We ran SevenNet-0+D3(BJ) (machine-learned potential) on a neutral vacant boron site (Va_B) in RbBe2BO3F2 in R32 (36-atom cell, from the pure elements) and found that its defect formation energy is 11.0 eV.

When WMoSi4 in Cmmm is calculated with SevenNet-l3i5 (machine-learned potential), the bulk modulus B is 214 GPa.

When the (100) surface of YAl4N5 in C2/m (17.4 Å film) is calculated with LDA (remark: doubtful: it includes the strain energy of another functional's geometry), the E_surf is 2.9 J/m².

When a cuprite Cu2O(111) slab (12.2 Å film) is calculated with PBE, the ionization energy is 4.8 eV. Measurements on it find an ionisation energy of 5.78 eV ((111) face, 90 K, 6 eV laser photoemission).

When a SnO2(100) slab in I-4 (10.0 Å film) is calculated with PBE, the E_surf is 0.1 J/m².

We ran PBE on a CoCu(100) slab in C2/m (8.2 Å film) and found that its E_surf is 1.7 J/m².

We ran PBEsol on a Fe2CoNiB2(110) slab in Fmm2 (7.1 Å film) and found that its DOS within ~0.2 eV of EF is 0.825 states/eV per atom, its spin polarization around the Fermi energy is -40.83 % and its maximum site-projected spin moment is 2.535 μ_B.

When HfTiCl8 in P2 is calculated with PET-MAD-S 1.6+D3(BJ) (machine-learned potential), the average volume per atom is 26 Å^3/atom.

We ran PBEsol on MgZnTeSe in R3m and found that its average volume per atom is 27 Å^3/atom.

When a germanium dopant on a manganese site (Ge_Mn) (site 2 of 2) in Li2Mn3NbO8 in C2/m (1 in 6) is calculated with PBE, the a-axis lattice constant is 10.12 Å, the length of lattice vector b is 6.117 Å, the lattice parameter c is 6.164 Å, the average of the 6 shortest interatomic distances from the doping site is 1.968 Å and the relative variation of the volume per atom is 0.603 %.

When a V2CN(110) slab in P4/mmm (8.3 Å film) is calculated with PBEsol, the work function Φ is 4.1 eV.

We ran PET-OMAD-S (machine-learned potential) on Pb2TeSe in P4/mmm and found that its ΔE_mix vs. Fm-3m PbTe and Fm-3m PbSe is 29.89 meV atom⁻¹.

When a neutral vacant titanium site (Va_Ti) (site 1 of 3) in HfTi in Cm (36-atom cell) is calculated with PBEsol, the DOS within ~0.4 eV of EF is 1.219 states/eV per atom.

When Co2NiRuSi8 in I4/mmm is calculated with PET-OMat-S (machine-learned potential), the average volume per atom is 14 Å^3/atom.

We ran r2SCAN on a neutral vacant titanium site (Va_Ti) in Hf2ZrTiO8 in I-4 (48-atom cell) and found that its cell spin magnetic moment is 4 μ_B and its maximum site-projected spin moment is 0.751 μ_B.

We ran revTPSS on a FeTeS(100) slab in Pmn21 (3.6 Å film) (remark: doubtful: it includes the strain energy of another functional's geometry) and found that its E_surf is 0.9 J/m².

We ran PBE on a (001) thin film of TaAl12 (about 8 Å thick, with Ti for the outermost Al) and found that its net magnetic moment μ is 0.3 μ_B/atom.

We ran PET-OMat-S (machine-learned potential) on Tl4SeS3 in Fmm2 and found that its average volume per atom is 28 Å^3/atom.

When RbLi2I3 in Immm is calculated with MACE-MPA-0 (machine-learned potential), the average volume per atom is 37 Å^3/atom.

When a neutral vacant selenium site (Va_Se) in Hf2SSeTe2 in Cm (36-atom cell, from the pure elements) is calculated with PBE+D3(BJ), the defect formation energy is 3.2 eV.

We ran PBE on a neutral In vacancy (site 3 of 6) in In8TeSeS6 in Cm (32-atom cell) and found that its calculated largest energy gap near the Fermi level is 0.720 eV and its calculated E_LUMO − E_HOMO is 0.000 eV.

When the (100) surface of LiAl3 in I4/mmm (12.1 Å film) is calculated with PBE, the mean distance to the closest neighbouring atom is 2.805 Å, the film thickness measured between the outermost atomic centers is 10.73 Å and the smallest interatomic separation is 2.730 Å.

When a chalcopyrite ZnSnAs2(110) slab in I-42d (6.2 Å film) is calculated with HSE06, the ionization energy is 5.3 eV.

When a sheet of gamma-GaSe in R3m (2 layers) is calculated with PBE+D3(BJ), the calculated minimum direct band gap is 1.541 eV. Measurements on GaSe (R3m) find a band gap of 2.3 eV (film, doped, 3 layers, 77 K, Scanning tunnelling spectroscopy).

We ran PBE+D3(BJ) on a nanosheet of TiSSe in P3m1 (3 layers) (remark: doubtful) and found that its work function Φ is 5.5 eV.

We ran PET-OMat-S (machine-learned potential) on Zr2NiZnAl2 in C2/m and found that its shear modulus (VRH average) is 54.93 GPa and its Young's modulus (Voigt–Reuss–Hill average) is 141.8 GPa.

When a neutral Zn vacancy in ZnAl3C3 in R3m (28-atom cell) is calculated with PBEsol, the DOS within ~0.4 eV of EF is 0.472 states/eV per atom.

When Li substituting for Ni (site 1 of 2) in CoNi3Si8 in Cmmm (1 in 6) is calculated with revPBE, the DOS within ~0.4 eV of EF is 0.240 states/eV per atom.

We ran PW91 on a neutral Ta vacancy in TaNbO5 in Pmc21 (28-atom cell, from the pure elements) (remark: doubtful: it includes the strain energy of another functional's geometry) and found that its defect formation energy is 17.7 eV.

When a nanosheet of NbS2 in P63/mmc (2 layers) is calculated with LDA+SOC, the work function Φ is 6.4 eV.

We ran RPBE on a lead dopant on a tin site (Pb_Sn) in Hf2CSn MAX phase in P63/mmc (25% Pb) and found that its DOS within ~0.4 eV of EF is 0.359 states/eV per atom.

We ran PBEsol on a (11-20) thin film of PdAu (about 8 Å thick ({110} on the underlying cubic axes), with Ni for the outermost Pd) and found that its DOS within ~0.2 eV of EF is 0.898 states/eV per atom, its spin polarization around the Fermi energy is -67.70 % and its maximum site-projected spin moment is 0.894 μ_B.